DFT results

LiTaN2 in I-42d
functional: HSE
calculated direct band gap: 3.513 eV
direction-averaged hole mass mh (harmonic mean): 1.506 mₑ
Hill shear modulus: 46.62 GPa
VRH-averaged elastic modulus E: 117.2 GPa
elastic tensor component C11: 113.5 GPa
elastic tensor component C12: 40.05 GPa

HfPtSi in F-43m
functional: RS-DDH
calculated direct band gap: 2.510 eV

Se2SnZn in Cm, monoclinic
functional: DSH
calculated direct band gap: 2.315 eV

Ba2O6PbPt2Sr in Cm, monoclinic, (010) in-plane biaxial strain of -0.8%
functional: HSE
remark: doubtful
calculated direct band gap: 2.481 eV

CaCl6GeNa2 in R3, rhombohedral, (0001) in-plane biaxial strain of -1.5%
functional: r²SCAN
calculated direct band gap: 4.462 eV

Ba3SSe2 in P-3m1, trigonal
functional: evGW0@r2SCAN
calculated direct band gap: 3.760 eV

Be2CdS5Zn2 in R3m, rhombohedral, at 4 gigapascals
functional: HSE
calculated direct band gap: 3.309 eV

Al3N2P in Imm2, orthorhombic, (001) in-plane biaxial strain of +1.6%
functional: r2SCAN+rVV10
calculated direct band gap: 0.189 eV

K2Na2OSe in P4mm, tetragonal, +1.6% biaxial strain parallel to (100), zero out-of-plane strain
functional: DD-r2SCANH
calculated direct band gap: 3.975 eV

HfN2Zn in P3m1, trigonal
functional: HSE
calculated direct band gap: 3.682 eV

thortveitite (O7Sc2Si2)
functional: DD-RSH-CAM
calculated direct band gap: 8.932 eV

CdHgZn2S4 in R3m
functional: HSE
calculated direct band gap: 1.732 eV

rhombohedral KNbO3 in R3m, +1.5% shear strain between [11-20] and [1-100]
functional: WC
calculated direct band gap: 3.167 eV

CMgN2 in R-3m, rhombohedral, +3% strain along the [0001] axis, no transverse cell relaxation
functional: HSE
calculated direct band gap: 5.925 eV

antifluorite Li2O, (110) in-plane biaxial strain of +1.6%
functional: DFT-LDA
calculated direct band gap: 5.341 eV

Mg2Sn3S3Se2 in R-3m, on the lattice of Mg2Pb3S3Se2
functional: BLYP
calculated direct band gap: 0.685 eV

CdMgO3Zn in P3m1, trigonal, (0001) in-plane biaxial strain of -1.5%
functional: HSE
calculated direct band gap: 1.839 eV

Br3HgLi in C2/m, monoclinic
functional: DFT-LDA
calculated direct band gap: 1.657 eV

CdLi2Se4Si in I-4, tetragonal
functional: OFR2
calculated direct band gap: 2.728 eV

F4SbTl in C2, monoclinic, (001) in-plane biaxial strain of +1%
functional: DFT-LDA
calculated direct band gap: 4.107 eV

InAl3SbAs3 in P3m1
functional: r²SCAN
calculated direct band gap: 0.812 eV

In5As2Sb3 in Imm2, -4.5% biaxial strain in the (001) plane
functional: HISS
calculated direct band gap: 0.449 eV
ΔE vs. the undeformed cell: 34.69 meV per atom
average of the two in-plane principal stresses (tension taken as positive): -4.105 GPa
experimental value: unstrained InAs0.4Sb0.6 (alloy, F-43m): optical gap 0.1 eV (298 K, approximate composition of gap minimum; may be raised by Moss-Burstein shift, optical absorption)

PbAl2O4 in P6322
functional: MS2
calculated direct band gap: 3.356 eV

AsLiSe2 in R3m, rhombohedral
functional: TASK
calculated direct band gap: 1.735 eV
experimental value: AsLiSe2 (Cc): band gap 1.06 eV (powder)